Simulation summary

Within r2SCAN+U, Fe3(AsO4)2(O2)4 [P-1, #2] is found to have an average volume per atom of 12 Å3/atom.
Within r2SCAN+rVV10, CaIrF6 [C2/m, #12] is found to have a modulus of the Ir atomic spin moment with SO coupling of 0.03 μ_B.
the PdTe2–single-layer BiOCl interface was studied in r2SCAN+rVV10 with HSE06 band edges (remark: this method failed a lab check: a barrier's change between two contacts, against spectra), where its barrier height Φ_Bn equals -0.005 eV.
When Ni2Mo3O8 (P63mc) is measured, a = 5.747, c = 9.863 Å (15 K, neutron powder diffraction). Ni2Mo3O8 [P63mc, #186] was studied in r2SCAN+D3 (remark: D3 may have made this false), where its lattice parameter along the a axis equals 5.712 angstrom and its lattice parameter c equals 9.871 angstrom.